Crystal & Space group & System & Theory & Remark & Result & measured \\
\hline
Pb2SnTiO6 & R3m, no. 160 & - & PBEsol+U & - & mean electron effective mass 0.36 electron masses & - \\
Cd2SiO4 & Pbam, no. 55 & - & PBE & - & formation energy -1.61 eV per atom & - \\
Mn2BiCl & P4mm & - & rev-vdW-DF2 & doubtful & density of states within about 0.4 eV of the Fermi level 0.694 states/eV per atom & - \\
dolomite-type SrB2SnO6 & - & - & PBE & - & lattice constant a 5.000 Å; lattice constant c 17.11 Å; density 4.357 g/cm³; mean distance to the nearest neighbour 1.575 Å; shortest distance from O to its first shell of neighbours 1.387 Å; longest distance from O to its first shell of neighbours 1.387 Å & a = 4.941, c = 16.768 Å (diffraction) \\
NaLaHfSnO6 & I-4, no. 82 & uniaxial ε_[110] = +1.6%, ε_⊥ = 0 & PBEsol & - & computed band gap 3.86 eV & - \\
zincblende CuO & - & - & LDA & - & density 6.193 g/cm³; mean distance to the nearest neighbour 1.906 Å; lattice constant a 4.402 Å; mean distance from the Cu site to its 4 nearest neighbours 1.906 Å & CuO (monoclinic, C2/c): density 6.45 g/cm³ (293 K) \\
YNb & R-3m, no. 166 & - & PBE & - & formation energy 0.49 eV per atom & - \\
TaNbC2 & R-3m, no. 166 & - & PBE & - & volume 11.2 Å³ per atom & - \\
Ca2Zn3O5 & Immm & at 4 GPa & PBEsol & - & volume 11.4 Å³ per atom & - \\
tetragonal BiOBr & P4/nmm & - & PBE+D3(BJ) & - & mean electron effective mass 0.39 electron masses & - \\
cubic LaAlO3 & Pm-3m & +2% biaxial strain in the (111) plane, other dimensions held & r2SCAN & without LO-TO splitting & highest zone-center phonon frequency 620 cm⁻¹ & - \\
berlinite (AlPO4) & - & pressurized to 5 GPa & r2SCAN & - & mean electron effective mass 0.47 electron masses & - \\
MnCo & P-6m2, no. 187 & constrained to the TiCo lattice & LDA & - & computed band gap 0.00 eV & - \\
O3-NaScO2 & R-3m & +1.5% biaxial strain in the (0001) plane & CHGNet 0.3.0 (machine-learned potential) & - & volume 12.2 Å³ per atom & unstrained NaScO2 (R-3m): volume 11.77 Å³/atom (diffraction) \\
Sn4S3Se4Te & P3m1, no. 156 & -3% uniaxial deformation along [0001] & rev-vdW-DF2 & - & computed band gap 0.00 eV & - \\
In5AlP4As2 & Cm & - & PBE & - & computed smallest direct gap 0.664 eV & - \\
rutile SnO2 & - & - & PBE & - & elastic constant C33 374.4 GPa; elastic constant C44 84.35 GPa; Poisson's ratio (Hill average) 0.289; longitudinal speed of sound in a polycrystal 6.544 km/s; transverse speed of sound in a polycrystal 3.565 km/s; elastic Debye temperature 508.5 K & C33 449 GPa (single crystal, ultrasonic pulse superposition), C44 103.7 GPa (single crystal), Poisson's ratio 0.29 (298 K), longitudinal speed of sound 7.05 km/s, transverse speed of sound 3.84 km/s (rutile), Debye temperature 554.8 K (rutile, 298 K, from elastic constants, Hill average of measured single-crystal constants) \\
PbSnS2 & R3m, no. 160 & - & LDA & - & density 5.350 g/cm³; mean distance to the nearest neighbour 2.632 Å; lattice constant a 3.763 Å; lattice constant c 29.62 Å; mean distance from the Sn site to its 4 nearest neighbours 2.815 Å & PbSnS2 (teallite, Pnma): density 6.567 g/cm³ (calculated from X-ray cell) \\
CuVS2 & P-3m1, no. 164 & - & HSE06 & not the ground state & largest spin moment on one atom 1.761 μB & - \\
PbGeP2 & R3m & - & MACE-MPA-0+D3(BJ) (machine-learned potential) & - & formation energy 0.18 eV per atom & - \\
GeS & - & 2D sheet, strained -2.4% along both in-plane axes & r2SCAN & - & ionization potential 5.29 eV & - \\
Al4P3Sb & Cm, no. 8 & constrained to the Ga4P3Sb lattice & r2SCAN & - & lowest optical phonon at the zone centre (negative if imaginary) 74.76 cm⁻¹ & - \\
CuGaTi2Se6 & P4/mmm, no. 123 & - & r2SCAN & doubtful & density of states at the Fermi level 0.363 states/eV per atom & - \\
B2 IrAl & - & - & MACE-MPA-0 (machine-learned potential) & - & longitudinal speed of sound in a polycrystal 5.554 km/s; transverse speed of sound in a polycrystal 2.867 km/s; elastic Debye temperature 400.0 K & - \\